formula	symmetry	system	method	remark	result	experiment
MoSSe	P-3m1	neutral Se vacancy, 24-atom cell	PBE0	-	computed widest gap near the Fermi level 1.282 eV; computed gap between filled and empty levels 1.282 eV; net spin moment of the cell 0.005 μB; largest spin moment on one atom 0.004 μB	MoSSe (Janus 1H monolayer, P3m1): optical gap = 1.75 eV (monolayer, 77 K, photoluminescence)
HgZnSeSO8	Pm	-	SevenNet-l3i5 (machine-learned potential)	doubtful: the cell and its end members may not have kept one structure	energy of mixing from HgZnSe2O8 and HgZnS2O8 in the Pm structure -4.504 meV/atom	-
anatase-type SnO2	I41/amd	substitutional Pd impurity at the Sn site, 1 in 10	PBE	doubtful	substitution energy 4.48 eV	-
quartz-type GeO2	-	-	PBE+D3(BJ)	-	computed widest gap near the Fermi level 3.259 eV; computed gap between filled and empty levels 3.259 eV	band gap = 6.6 eV (hexagonal, quartz type)
IrAgSi2	Pmn21	neutral Si interstitial, 32-atom cell	LDA	-	density of states within about 0.4 eV of the Fermi level 0.295 states/eV per atom	-
Bi2Te2Se	R-3m	sheet, 2 layers	PBE+D3(BJ)	-	electron affinity 4.59 eV	-
Ga3P2As	I-4m2	(100) surface, 7.8 Å film	HSE06@PBE	-	computed band gap 1.76 eV	-
BSb	F-43m	-	HSE06@PBE	-	computed band gap 1.19 eV	-
Sc2AlInN4	Pmmm	-	r²SCAN	-	hole mass (harmonic mean over directions) 0.396 m_e; shear modulus (Hill average) 150.6 GPa; Young's modulus (Hill average) 365.9 GPa; highest zone-centre vibration of the computed cell 671.9 cm⁻¹; energy of mixing from Sc3InN4 and Al3InN4 in the Pmmm structure 45.35 meV/atom; Poisson's ratio (Hill average) 0.214	-
Pd2GeSi	P21	(100) surface, 4.9 Å film	RPBE	-	work function 4.38 eV	-
Pd	Fm-3m	(111) surface, 13.4 Å film	PBE	-	surface energy 1.40 J/m2	Pd (fcc, Fm-3m): mean surface energy = 2.1 J/m²
FeNiB2	-	(010) thin film, about 9 Å thick (on the ordered crystal's own axes), with Co for the outermost Fe	PBEsol	-	density of states within about 0.2 eV of the Fermi level 0.491 states/eV per atom	-